MACE-MPA-0 (machine-learned potential) predicts that orthorhombic GeSc2Se2Te2 (space group #44) (remark: without LO-TO splitting) has a top zone-centre optical mode of 221 cm-1. WC gives half-Heusler TiCoSb a calculated smallest valence-to-conduction band gap at the same k-point of 1.719 eV. PET-MAD-S 1.6 (machine-learned potential) gives orthorhombic In2AlGaAs3Sb (space group #38) (Amm2 ordering, 100% unlike pairs) a polycrystalline shear modulus in the Voigt-Reuss-Hill approximation of 29.53 GPa, a VRH-averaged elastic modulus E of 75.29 GPa, a highest Γ-point phonon frequency of the simulation cell of 321.0 cm-1, an E − E(Pmm2 ordering) of 11.32 meV per atom, a ν (Hill average) of 0.275 and a HV (empirical estimate) of 4.459 GPa. GGA-PBEsol gives monoclinic Fe3Li3Se4 (space group #8) a mean atomic volume of 17.5 Å3/atom. r²SCAN predicts that tetragonal SrAl4 (space group #139) has a mean atomic volume of 22.2 Å3/atom. GGA-PBE predicts that CoNiGeSi (space group P21/m) (+2% biaxial strain in the (010) plane, other dimensions held) has an average DOS within approximately ±0.2 eV of the Fermi level of 0.391 states/eV per atom. GGA-PBE gives CuAu-ordered GaAlN2 (space group #115) a mean atomic volume of 11.2 Å3/atom. GGA-PBE gives tetragonal SrPbF4 (space group #123) a mean atomic volume of 17.5 Å3/atom. HSE predicts that SiO2 (space group Fd-3m) (+1% biaxial strain in the (110) plane) has a calculated smallest valence-to-conduction band gap at the same k-point of 7.019 eV. Experimentally, unstrained SiO2 (P42/mnm) has an optical gap of 8.75 eV (single crystal, 290 K, optical absorption threshold). RPBE predicts that cubic Ag3CdNiSe4 (space group #215) (NSP calculation) has a calculated VBM–CBM gap of 0.00 eV. GGA-PBE predicts that TaMo (space group Cmmm) (+2.25% biaxial strain in the (100) plane, other dimensions held) has a lowest zone-center optical phonon frequency (negative if imaginary) of 158.2 cm-1. GGA-PBE gives tetragonal RuNiAl3 (space group #107) a bulk modulus K of 159 GPa.